Computed values

CdBi2SnS6, two-dimensional structure / PBEsol / average nearest-neighbor distance ⟨dNN⟩: 2.553 Å / height difference Δz between the highest and lowest atoms: 4.404 Å / a: 6.553 Å / ⟨dNN⟩ (Bi site, 4-fold coordination): 2.755 Å
WMoS2Se2 (P3m1) / PBE+D3(BJ) / calculated band gap Eg: 0.61 eV [experiment: WMoS2Se2 (alloy, P63/mmc): optical gap = 1.74 eV (nanostructure, UV-Vis absorbance)]
Zr2WTiSi4 (Pm), -2.4% axial strain along [100] at fixed cross-section / RPBE / density of states N(E) averaged over approximately EF ± 0.2 eV: 0.541 states/eV per atom
LaTaO4 (Cmc21), biaxial ε∥ = -3.6%, (001) plane / PBE0@PBE / calculated band gap Eg: 6.32 eV
Ag5NiSn2 (Pm) / rSCAN (remark: doubtful: it includes the strain energy of another functional's geometry) / ΔHf: 0.06 eV atom⁻¹
ZrWC (P3m1) / PBE / density of states N(E) averaged over approximately EF ± 0.2 eV: 0.519 states/eV per atom / average band velocity magnitude at EF: 2.078 10⁵ m/s
TiGeO4 (Cmmm), fixed SnGeO4 cell / r²SCAN (remark: without LO-TO splitting) / highest Γ-point phonon frequency: 738 cm-1
NiAs-type MgTe (P63/mmc) / PBEsol / calculated minimum direct band gap: 1.945 eV [experiment: MgTe (F-43m): band gap = 3.67 eV (2 K)]
Ag6GeWS8 (Pm) / PBEsol / ΔHf: -0.24 eV atom⁻¹
Al2PAs (Pm) / PBE / ΔHf: -0.55 eV atom⁻¹
Nb2CN (R-3m), +1.6% uniaxial strain along [0001], other dimensions held / PBE / average nearest-neighbor distance ⟨dNN⟩: 2.216 Å / minimum first-shell distance around Nb: 2.186 Å / longest Nb–X distance (X = first-shell neighbor): 2.307 Å
Te2MoO9 (P-3m1) / PET-OMat-S (machine-learned potential) / cell volume per atom: 13.9 Å3/atom
GeSi3C3Sn (P3m1) / revPBE+D3(BJ) / calculated band gap Eg: 0.00 eV
WMoN2 (P-3m1) / PBE / density of states N(E) averaged over approximately EF ± 0.2 eV: 0.445 states/eV per atom / average band velocity magnitude at EF: 7.243 10⁵ m/s
Li2CdGeSe4 (I-42m) / SevenNet-l3i5+D3(BJ) (machine-learned potential) / elastic stiffness constant C44: 15.63 GPa / Poisson's ratio (Hill): 0.361 / polycrystalline P-wave velocity: 3.511 km/s / transverse sound velocity vt of the polycrystalline aggregate: 1.635 km/s / θD from the mean sound velocity: 190.2 K
InGaAl2N4 (Pm), biaxial ε∥ = -2.4%, (010) plane / PBE / calculated band gap Eg: 2.09 eV